First-principles data

Within DFT-r2SCAN, CoFCl in P21/m is found to have a magnetic moment of 1.00 μB/atom.
Within DFT-r2SCAN, Ru6Zr2HfSc3 in No. 71 is found to have a D(E) averaged from about 0.4 eV below to about 0.4 eV above EF of 0.475 states/eV per atom, a maximum zone-centre phonon frequency ω_max of the modelled cell of 288.9 1/cm and a mixing energy relative to ScZrRu2 and ScHfRu2 in the Fm-3m structure of -0.034 meV per atom.
BiPb2Cd2As3 in No. 5 was studied in r2SCAN+rVV10, where its average volume per atom equals 31.5 Å³/atom.
Within DFT-HSE06, WHfN in No. 157 is found to have a D(E) averaged from about 0.2 eV below to about 0.2 eV above EF of 0.227 states/eV per atom.
Within DFT-HSE06, NbNi2 in P6/mmm (on the lattice of MoNi2) is found to have a magnetic moment of 0.01 μB/atom.
WNb2B6 in No. 166 was studied in rSCAN, where its formation energy equals -0.54 eV atom⁻¹.
Within LAK, CoSn2 in I4/mcm is found to have an average volume per atom of 18.8 Å³/atom. When it is measured, the volume is 18.42 Å³/atom (diffraction).
Within DFT-r2SCAN, chalcopyrite SnBeP2 is found to have a unit-cell edge length a of 5.407 Å, a c lattice constant of 10.88 Å, a calculated density of 3.962 g/cm³ and a mean NN distance of 2.278 Å.
Bi2ZnF8 in No. 12 was studied in DFT-PBEsol, where its shear sound speed (polycrystalline) equals 1.962 km s⁻¹ and its Debye temperature from elastic constants equals 269.5 K.
Cr2MnMo3V6 in No. 65 was studied in HISS, where its average volume per atom equals 12.9 Å³/atom.
WSiC2 in No. 26 was studied in DFT-PBEsol, where its D(E) averaged from about 0.2 eV below to about 0.2 eV above EF equals 0.308 states/eV per atom, its G_Hill equals 116.8 GPa, its E_VRH equals 302.2 GPa, its Poisson's ratio (Hill) equals 0.293, its longitudinal sound speed in the polycrystalline material equals 6.672 km s⁻¹ and its shear sound speed (polycrystalline) equals 3.610 km s⁻¹.
AlKGe in No. 187 was studied in DFT-r2SCAN, where its formation energy equals -0.22 eV atom⁻¹.